{"formula": "HfGeBr4Cl2", "sg": "Cm, no. 8", "case": "(130)-oriented surface", "xc": "r2SCAN", "γ_surf [J/m^2]": 0.0}
{"formula": "B1 zirconium nitride", "xc": "r2SCAN+rVV10, from the optical spectrum", "intraband plasma energy ħω_p [eV]": 8.95, "experiment": "ZrN (Fm-3m): plasma energy 7.35 eV (film, 295 K, Drude-Lorentz fit to published optical spectra)"}